In₂Pd₂AgAu in P3m1, No. 156, +1% (0001) biaxial strain | PBEsol | cell volume per atom 17.3 Å³ per atom
defect pyrochlore SnPbO₃, at p = 2 GPa | HISS | cell volume per atom 14.4 Å³ per atom [experiment: SnPbO3 (Fd-3m) at ambient pressure: volume = 15.39 Å³/atom (diffraction)]
Co₅VNb₄ in P4/mmm, No. 123 | GAM | cell volume per atom 13.7 Å³ per atom
NbTe in P6₃/mmc, No. 194 | PBEsol | cell volume per atom 20.9 Å³ per atom
WSn₃Se₈ in R3̄m, No. 166 | r2SCAN+rVV10 | cell volume per atom 26.0 Å³ per atom
Os₄Sr₂GeP₃ in Amm2, No. 38, at p = 6 GPa | CHGNet 0.3.0 (machine-learned potential) | cell volume per atom 17.2 Å³ per atom
LaCuAuGa2 in I-4m2 | PBEsol+D3(BJ) | cell volume per atom 18.5 Å³ per atom
Ge2Sn2S3Se in R-3m | PET-OMAD-S (machine-learned potential) | cell volume per atom 21.8 Å³ per atom
In₈B₂AsPSb₈ in C222, No. 21 | MACE-MPA-0 (machine-learned potential) | cell volume per atom 30.5 Å³ per atom
ordered In₀.₅Ga₀.₅S₀.₂₅Se₀.₇₅ in Pm, No. 6 | PET-OMAD-S+D3(BJ) (machine-learned potential) | cell volume per atom 24.3 Å³ per atom
IrLiS₂ in P3̄m1, No. 164 | HISS | cell volume per atom 15.7 Å³ per atom
Al₄NiPtAgCo in Pmmm, No. 47 | LDA | cell volume per atom 12.9 Å³ per atom